When Cs0.5Rb0.5SnI3 (alloy, Pnma) is measured, the band gap is 1.5 eV (film, photoluminescence peak). With DFT-PBEsol, we obtain for CsRbSn2I6 in P4/mmm (at 2 GPa) a theoretical band gap Eg of 0.00 eV.

With DFT-PBEsol, we obtain for AsFe2I in P-6m2, No. 187 an atomic volume of 17.6 Å3/atom.